Computed values

## ordered Si0.625Ge0.375 (P-43m, #215), P = 2 GPa
DFT-r2SCAN results
mean atomic volume: 21 Å³/atom

## cubic perovskite barium zirconium oxide, +1.5% (001) biaxial strain
rigid-ion Morse (force field) results
mean atomic volume: 15 Å³/atom
lab value: unstrained BaZrO3 (Pm-3m): volume 14.73 Å³/atom (diffraction)